MnFe (Pm-3m) (+1.5% uniaxial strain along [111]) was studied in MEAM (force field), where its volume per atom equals 12.1 Å3/atom.
Ru6CoNiSi4 (Pm) was studied in GGA-PBE, where its ΔHf equals -0.38 eV/atom.
In3AlAs2P2 (Amm2) was studied in WC, where its calculated VBM–CBM gap equals 0.28 eV.
Zn5S2SeTe2 (#21) was studied in GGA-PBE, where its hole effective mass (harmonic mean over directions) equals 0.251 mₑ and its energy difference ΔE with respect to the Imm2 ordered configuration equals -0.481 meV/atom.
Zr2W2C3 (R3m) was studied in WC, where its calculated VBM–CBM gap equals 0.00 eV.
Within GGA-PBE, Heusler LiRhGa2 is found to have a volume per atom of 14.1 Å3/atom. Measurements on it find a volume of 13.55 Å³/atom (diffraction).
BaSrTi2O6 (#99) (+1.5% (001) biaxial strain) was studied in optB88-vdW (remark: doubtful: the cell isn't fully relaxed), where its hole effective mass (harmonic mean over directions) equals 1.192 mₑ, its energy difference ΔE with respect to the unstrained lattice equals 5.174 meV/atom and its average in-plane stress (tensile positive) equals 4.328 GPa.
Au (#225) was studied in PBE+D3(BJ), where its volume per atom equals 17.5 Å3/atom. As measured, it has a volume of 16.96 Å³/atom (diffraction).
α-NaS was studied in PET-OMAD-S (machine-learned potential) (remark: without LO-TO splitting), where its maximum zone-center phonon frequency (no LO-TO splitting) equals 463 cm^-1. Experimentally, NaS (P63/mmc) has a highest zone-centre phonon of 450 cm⁻¹ (powder, Raman).
An atomically thin sheet of C (+4% in-plane uniaxial strain perpendicular to the shortest lattice vector) was studied in LCBOP (force field) (remark: without LO-TO splitting), where its maximum zone-center phonon frequency (no LO-TO splitting) equals 1494 cm^-1.
Within r²SCAN, Mg3S2Te (#156) (remark: doubtful: it includes the strain energy of another functional's geometry) is found to have a ΔHf of -1.40 eV/atom.
Mg4Sn2SiGeO12 (R3) was studied in r2SCAN+rVV10, where its average electron effective mass equals 0.37 mₑ.
ScLaO3 (#15) was studied in MACE-MPA-0 (machine-learned potential) (remark: without LO-TO splitting), where its maximum zone-center phonon frequency (no LO-TO splitting) equals 662 cm^-1.
CrNiFe4O8 (#44) was studied in PBE+U, where its total magnetic moment per atom equals 1.00 μB/atom.
Cd2MoSiO6 (#225) was studied in MACE-MPA-0 (machine-learned potential), where its lowest optical-branch frequency at the BZ center (negative for an imaginary mode) equals -249.2 cm^-1.
Within GGA-PBE, alpha-CdSO4 (#31) is found to have an average electron effective mass of 0.43 mₑ.